Simulation summary

PBEsol gives MgIr2Sn2 (P-3m1) a volume of 19 Å³/atom. As measured, NiSe (P63/mmc) has a volume of 15.51 Å³/atom (diffraction). BEEF-vdW predicts that nickel selenide (P-3m1) has a volume of 20 Å³/atom. r2SCAN+SOC gives Y2Sc2GeBiTe2 (P2/m) a volume of 27 Å³/atom. PBEsol gives Ti6CO2 (Pnnm) a volume of 12 Å³/atom. PET-OMAD-S (machine-learned potential) predicts that Ag2GeSSe2 (Cmc21) has a volume of 24 Å³/atom. PET-OMat-S+D3(BJ) (machine-learned potential) predicts that Na3LiC4N4 (Pm) (remark: doubtful: it relaxed to a cell whose proportions differ from the given one's by over 8%) has a volume of 21 Å³/atom. r2SCAN+D4 gives In2GaAl2As5 (Imm2) a volume of 25 Å³/atom. PBEsol predicts that Ag2ZnF5 (Cmcm) has a volume of 15 Å³/atom. HSE06 gives Rb4Al3InGa2 (Imm2) a volume of 32 Å³/atom. MS0 predicts that Mg4Hf3ZrRh4Ga4 (P-43m) has a volume of 17 Å³/atom. r²SCAN predicts that Pt2Al (Pnma) has a volume of 15 Å³/atom. PBEsol gives InAl3P2Sb2 (P3m1) a volume of 26 Å³/atom. BEEF-vdW gives Ni2AuAgSn4 (C2/m) a volume of 21 Å³/atom. HSE06 gives Cu3IrIn8 (Pm-3m) a volume of 21 Å³/atom. r²SCAN gives NbMo3Ir6Co6 (Imm2) a volume of 13 Å³/atom. In experiments on Nb3Ga (Pm-3n), the volume is 17.21 Å³/atom (diffraction). LDA predicts that A15 Nb3Ga has a volume of 16 Å³/atom.